Calculated properties

NaO12V7 [R-3]
functional: DFT (r2SCAN)
magnetization M: 0.6 Bohr magnetons per atom

Zn2SSe [P3m1], +3% biaxial strain in the (0001) plane
functional: HSE06@PBE
theoretical E_gap: 2.3 eV

orthorhombic O4PV [Cmcm], -1.5% (001) biaxial strain
functional: DFT (r2SCAN)
volume per atom: 11 Å3/atom
experiment: unstrained O4PV (Cmcm): volume = 10.65 Å³/atom (diffraction)

HfTi2Ni2Si3 [Pm], +1% biaxial strain in the (001) plane
functional: DFT (PBEsol)
longest center-to-vertex distance in the Si coordination polyhedron: 2.863 Å
perpendicular strain ε_⊥ along the (001) normal: -1.686 %

ordered Si2.25Ge0.75N4 [P1], -0.5% (100) biaxial strain
functional: DFT (PBE)
volume per atom: 11 Å3/atom

cubic NNb
functional: DFT (PBEsol)
volume per atom: 11 Å3/atom
experiment: volume = 10.57 Å³/atom (diffraction)

ScInAl2O6 [R3], +1% biaxial strain in the (10-10) plane
functional: DFT (PBEsol)
remark: doubtful
harmonic average of the effective mass of holes over crystal directions: 2.101 m_0

ordered Mg0.5Hg0.5Se [R3m], +0.8% (0001) biaxial strain
functional: DFT (PBE)
perpendicular strain ε_⊥ along the (0001) normal: -0.662 %

PtRhW6 [P4/mmm]
functional: DFT (PBEsol)
ΔH_f: 0.1 eV/atom

GeN2OSi [Cc], +1.5% biaxial (100) strain at constant perpendicular cell length
functional: DFT (LDA)
theoretical direct gap E_g,dir: 3.467 eV

tetragonal NiO6Sr2W
functional: DFT (PBE)
magnetization M: 0.2 Bohr magnetons per atom

Au3In4 [I4/mmm]
functional: DFT (PBE)
mean density of states in a window of roughly ±0.2 eV centred on E_F: 0.292 states/eV per atom